First-principles data

Si3GeC4 (space group Amm2), at 3 GPa | LDA | cell volume per atom 10.9 Å3/atom
MoIr2Co (space group Amm2) | HSE06 (remark: doubtful) | cell volume per atom 13.7 Å3/atom
LaCoIrAsP (space group C222) | MS-PBEl | cell volume per atom 17.6 Å3/atom
FePt6Au (space group P4/mmm) | PBEsol | cell volume per atom 14.9 Å3/atom
Ca3Sc2O6 (space group I4/mmm) | MACE-MPA-0 (machine-learned potential) | cell volume per atom 14.1 Å3/atom
LaRu12B6 (space group R-3m) | PBEsol | cell volume per atom 12.3 Å3/atom
C4H20Al4Cl2P2O6 (space group P-1) | HSE06+D3 | cell volume per atom 11.1 Å3/atom
MgSnPSb (space group I212121) | r2SCAN | cell volume per atom 29.4 Å3/atom
K4Au2PBi (space group Amm2), +1% uniaxial strain along [100] | PET-OMAD-S (machine-learned potential) | cell volume per atom 31.4 Å3/atom
IrCu11 (space group C2/m) | BLYP | cell volume per atom 12.7 Å3/atom
K2TaCl6 (space group Fm-3m), +1% biaxial strain in the (110) plane | SevenNet-l3i5 (machine-learned potential) | cell volume per atom 29.9 Å3/atom; vs lab value: unstrained K2TaCl6 (Fm-3m): volume = 27.72 Å³/atom (293 K, diffraction)
La4AsSe2S (space group Fmmm) | r2SCAN | cell volume per atom 28.0 Å3/atom
La2CuIrAs2O2 (space group P-4m2), -1.5% biaxial strain in the (001) plane | r2SCAN | cell volume per atom 18.0 Å3/atom
Zr2WGe6 (space group C222) | r2SCAN+SOC | cell volume per atom 16.9 Å3/atom
NbPt3S3Se5 (space group P3m1), +2.25% uniaxial strain along [0001] | r2SCAN+D3(BJ) | cell volume per atom 21.1 Å3/atom
Sc2Zr3Co2 (space group C2/m), at 6 GPa | HSE06 | cell volume per atom 18.5 Å3/atom
Ba2Ir2Al7In (space group P2/m) | r2SCAN | cell volume per atom 22.3 Å3/atom
AgIn3Sb2Te2 (space group P-4m2) | SCAN+rVV10 | cell volume per atom 33.8 Å3/atom
CdTe (space group P6422) | PBEsol | cell volume per atom 30.4 Å3/atom; vs lab value: CdTe (F-43m): volume = 34.01 Å³/atom (diffraction)
Na3Mn2AsO6 (space group C2/m) | HSE06 | cell volume per atom 11.1 Å3/atom
HfZrCu2Ga2 (space group P-6m2), P-6m2 order with 25% unlike pairs | PET-OMAD-S (machine-learned potential) | cell volume per atom 16.0 Å3/atom
HfNbCoGe2 (space group C2/m), +1% biaxial strain in the (001) plane | r2SCAN | cell volume per atom 15.8 Å3/atom
LaTaP2 (space group R-3m) | r2SCAN-L | cell volume per atom 20.5 Å3/atom
InPbSb (space group P63mc) | r2SCAN | cell volume per atom 31.8 Å3/atom